Simulation summary

According to PBE+U, Lu4GdNi19B6 (P6/mmm) has an E_form of -0.5 eV/atom.
According to revPBE, VPt3 (Pm-3m) has a net magnetic moment μ of 0.3 Bohr magnetons per atom. In experiments on it, the saturation moment per atom is 0.025 μB (4.2 K, high-field magnetization to 150 kOe).
At the DFT-PBE level, a sheet of HfSnSe2Te2 (+0.5% biaxial strain in its plane) shows an average DOS within approximately ±0.2 eV of the Fermi level of 0.253 states/eV per atom, an E_strain of 0.453 meV/atom and an average in-plane stress σ2D (+ tensile, − compressive) of 0.305 N/m.
At the DFT-PBE level, orthorhombic yttrium orthoaluminate shows an E_form of -3.3 eV/atom. As measured, it has a formation enthalpy of -1813.4 kJ/mol (perovskite, 298 K).
At the DFT-r2SCAN level, strontium aluminum tantalate (P4/mmm) shows a density of 6.588 g/cc, an average nearest-neighbor distance of 2.084 angstrom, a lattice parameter a of 3.932 angstrom, a c of 7.813 angstrom and an average distance from the Al site to its 6 nearest neighbors of 1.959 angstrom.
According to MACE-MPA-0 (machine-learned potential), aluminum tantalate (Cmc21) has an average volume per atom of 12 Å3/atom. Measurements on AlTaO4 (C2/m) find a volume of 11.73 Å³/atom (diffraction).
At the DFT-PBEsol level, YScSi2O7 (C2) ((001)-plane biaxial strain: +2.4%) shows an E_strain of 9.328 meV/atom and a mean in-plane stress (negative in compression) of 5.070 GPa.
According to rSCAN, Ge3Si (P3m1) ((0001)-plane biaxial strain: -1.5%) has an E_strain of 6.549 meV/atom and a mean in-plane stress (negative in compression) of -3.208 GPa.
According to DFT-PBE, Sr2BiAsO6 (I4/m) has a density of 6.577 g/cc, an average nearest-neighbor distance of 2.069 angstrom, a lattice parameter a of 5.781 angstrom, a c of 8.389 angstrom and an average distance from the As site to its 6 nearest neighbors of 1.882 angstrom.
At the MACE-MPA-0 (machine-learned potential) level, CoNiAl2 (P4mm) shows a lowest zone-centre optic mode frequency (negative when imaginary) of 148.4 cm^-1.
At the r²SCAN0 level, ZrCoBi (F-43m) ([001] axis strained uniaxially by -1%) shows a calculated minimum direct energy gap of 3.274 eV.
According to DFT-r2SCAN, Ir3CuAl12 (Pmm2) (P = 5 GPa) has a lattice parameter a of 4.331 angstrom, a b of 7.616 angstrom, a c of 7.146 angstrom, a density of 6.791 g/cc, an average nearest-neighbor distance of 2.460 angstrom and a shortest Cu–neighbor distance in the first coordination shell of 2.376 angstrom.
According to DFT-PBE, TaSi2Ge3 (P3m1) has an average volume per atom of 23 Å3/atom.
According to rVV10, mackinawite (iron(II) sulfide) (in the FeSe lattice) (remark: doubtful) has an elastic modulus C13 of -0.79 GPa, an elastic modulus C33 of 4.19 GPa, an elastic modulus C44 of 2.98 GPa and a Poisson's ratio νH in the Hill approximation of 0.182.
According to WC, Hf2TiC3 (I4/mmm) has an average volume per atom of 12 Å3/atom.
At the r²SCAN+D3(BJ) level, LuAuSSe (I41md) shows an average DOS within approximately ±0.2 eV of the Fermi level of 0.195 states/eV per atom.
According to DFT-PBEsol, TaAl2 (Cmmm) has an average DOS within approximately ±0.2 eV of the Fermi level of 0.460 states/eV per atom.
At the DFT-PBE level, a two-dimensional (2D) nanosheet of SnZnS2 shows a calculated energy band gap of 1.7 eV.
At the AM05 level, silica (C2/c) ((010)-plane biaxial strain: +1.6%) (remark: doubtful) shows a direction-averaged hole mass mh (harmonic mean) of 1.832 mₑ.
At the SevenNet-0 (machine-learned potential) level, SRO (I4/mcm) shows an average volume per atom of 13 Å3/atom. As measured, SrRuO3 (Pnma) has a volume of 12.08 Å³/atom (diffraction).
According to WC, a sheet of PbCl2 (+3% biaxial strain in its plane) has an electron affinity (EA) of 4.3 eV.
According to DFT-PBEsol, Mg3MnO4 (C2/m) (+1.5% uniaxial strain along [001]) has a d_max from Mg to its first coordination shell of 2.156 angstrom and an average transverse strain of -0.337 %.
According to AM05, Mn3Sn (P63/mmc) (AFM stacking of FM (0001) layers) has a net magnetic moment μ of 0.0 Bohr magnetons per atom.
According to PBE+D3, LiAgAsCl (Pmmn) (remark: doubtful: it includes the strain energy of another functional's geometry) has an E_form of -0.7 eV/atom.